{"compound": "WC-type MoN", "space_group": "P-6m2, hexagonal", "system": "-3% biaxial strain in the (10-10) plane", "lab value": "unstrained MoN (P63mc): volume 10.01 Å³/atom (diffraction)", "method": "SevenNet-0 (machine-learned potential)", "volume [Å³/atom]": 10}